First-principles data

Q: What does DFT (r2SCAN) give for a (41-50)-oriented surface of rhombohedral La3Ga4 intermetallic in R-3, no. 148?
A: The E_surf is 0.90 J/m^2.

Task: estimate the r2SCAN+U result for Sr8Cu8ClF31 in Cm (remark: the magnetic order is undecided).
Answer: maximum local moment m_max 0.80 μB, magnetic polarization J 0.00 T and energy gain of the FM state over the most stable alternative spin configuration -0.6 meV per magnetic atom

Q: What does DFT (r2SCAN) give for perovskite CaFeO3 in Pnma, no. 62?
A: The bulk modulus is 162 GPa.

Q: What does the study of doping limits (r2SCAN, against HSE06's band edges) give for HgGaSbTe in R3m?
A: The n-type doping limit (E_CBM − E_F) is -0.39 eV and the p-type doping limit relative to the valence band maximum is 0.17 eV.

Task: estimate the DFT (r2SCAN) result for orthorhombic Ca3Cu4 intermetallic in Immm, no. 71.
Answer: magnetic moment per atom 0.00 μB/atom

Q: What does DFT (r2SCAN) give for tetragonal calcium vanadium oxide CaV4O9 in P4/n, no. 85?
A: The ΔH_f is -2.78 eV atom⁻¹.

Task: estimate the DFT (r2SCAN) result for Hf2Ni6Pt in C2/m.
Answer: G-modulus 80 GPa and E-modulus 212 GPa

Task: estimate the r2SCAN+U result for trigonal strontium nickel oxide Sr4Ni3O9 in P321, no. 150 (remark: the magnetic order is undecided).
Answer: maximum local moment m_max 1.69 μB, magnetic polarization J 0.04 T and energy gain of the FM state over the most stable alternative spin configuration 0.0 meV per magnetic atom

Task: estimate the DFT (r2SCAN) result for NaBa3SbO6 in R-3c.
Answer: magnetic moment per atom 0.00 μB/atom

Task: estimate the hybrid DFT (HSE06) result for YCuTe2 in P3m1.
Answer: computed minimum direct band gap 2.11 eV and computed electronic band gap E_g with SOC included 0.93 eV
Experimentally, YCuTe2 (low-temperature trigonal, P-3m1) has a band gap of 0.6 eV (ceramic).

Task: estimate the DFT (r2SCAN) result for a (102)-oriented surface of tetragonal La2Ni4Ge3As in P4mm, no. 99 (NSP calculation).
Answer: E_surf 1.16 J/m^2

Task: estimate the DFT (r2SCAN) result for tetragonal Tb2Ni2Sn intermetallic in P4/mbm, no. 127.
Answer: crystal density 9.31 g/cm^3, energy relative to competing phases 22 meV atom⁻¹ and DOS at the Fermi level 0.54 per eV per atom